IrFe$_{7}$Nb$_{8}$Sb$_{8}$ in Imm2 by r2SCAN → cell volume per atom 17.8 Å3/atom
Fe$_{4}$NbZr in F$\bar{4}$3m by r2SCAN → cell volume per atom 14.3 Å3/atom
Sr3Ru2O7 in Ccce by r2SCAN → cell volume per atom 13.1 Å3/atom; vs measured: Sr3Ru2O7 (I4/mmm): volume 12.96 Å³/atom (diffraction)
La5Ni2As in P4/mmm by r2SCAN → cell volume per atom 29.3 Å3/atom
RhPt$_{5}$Ca$_{6}$F$_{24}$ in P$\bar{1}$ by HSE06 → cell volume per atom 14.1 Å3/atom
WAu$_{2}$SiTe$_{5}$ in P$\bar{1}$ by r2SCAN+rVV10 → cell volume per atom 27.8 Å3/atom
ZrMgSe$_{3}$ in Imma by r2SCAN → cell volume per atom 25.8 Å3/atom
WHfBaO$_{6}$ in P$\bar{1}$ by r2SCAN → cell volume per atom 16.1 Å3/atom
CsInO2 in I-42d by r2SCAN+rVV10 → cell volume per atom 20.5 Å3/atom
NiTcSi$_{2}$ in P2$_{1}$/m by r2SCAN → cell volume per atom 13.1 Å3/atom
ScAgS$_{2}$ in I4$_{1}$md by r2SCAN → cell volume per atom 19.7 Å3/atom
TiPbO$_{3}$ in P2/c by r2SCAN → cell volume per atom 17.1 Å3/atom; vs measured: TiPbO3 (P4mm): volume 12.63 Å³/atom (diffraction)
TiO$_{7}$N$_{2}$ in C2/m by r2SCAN+rVV10 → cell volume per atom 12.3 Å3/atom
Zr$_{5}$B$_{4}$ in Immm by r2SCAN → cell volume per atom 14.7 Å3/atom
Al$_{2}$BeGe$_{2}$As$_{4}$ in R$\bar{3}$m by r2SCAN+rVV10 → cell volume per atom 20.9 Å3/atom
BaS$_{3}$O$_{9}$ in C2 by HSE06 → cell volume per atom 19.9 Å3/atom
Ga3O4 in P-1 by r2SCAN → cell volume per atom 11.6 Å3/atom
ZnAl2GeSe6 in Cc by r2SCAN+rVV10 → cell volume per atom 26.7 Å3/atom
Ga$_{3}$NiLa$_{2}$ in P6/mmm by r2SCAN → cell volume per atom 22.9 Å3/atom
Mn$_{2}$Ti$_{4}$C$_{5}$As in P6$_{3}$/mmc by r2SCAN → cell volume per atom 10.6 Å3/atom
Zr$_{2}$SiO$_{6}$ in P4$_{2}$/mnm by r2SCAN → cell volume per atom 11.0 Å3/atom
OsCs$_{3}$O$_{4}$ in I4/mmm by r2SCAN → cell volume per atom 23.2 Å3/atom
MgC in P2$_{1}$/m by r2SCAN+rVV10 → cell volume per atom 15.2 Å3/atom
ZnCu$_{2}$O$_{2}$ in Pca2$_{1}$ by r2SCAN → cell volume per atom 12.2 Å3/atom
Co$_{2}$KS$_{2}$ in I4/mmm by r2SCAN → cell volume per atom 18.4 Å3/atom
Rh$_{7}$Y$_{4}$Ge$_{6}$ in Cmmm by r2SCAN → cell volume per atom 17.2 Å3/atom
Bi$_{3}$NbBa$_{3}$O in Pnma by r2SCANh → cell volume per atom 38.3 Å3/atom
Pt$_{3}$TiSb$_{5}$ in P2$_{1}$ by r2SCAN+rVV10 → cell volume per atom 21.8 Å3/atom
ScPdZnF$_{7}$ in P2$_{1}$/c by r2SCAN → cell volume per atom 12.9 Å3/atom
V$_{3}$O$_{4}$ in P2/c by r2SCAN → cell volume per atom 10.2 Å3/atom
FeTa3N6 in Cm by r2SCAN → cell volume per atom 13.9 Å3/atom
IrAu$_{2}$O$_{3}$ in Pmn2$_{1}$ by r2SCAN → cell volume per atom 14.2 Å3/atom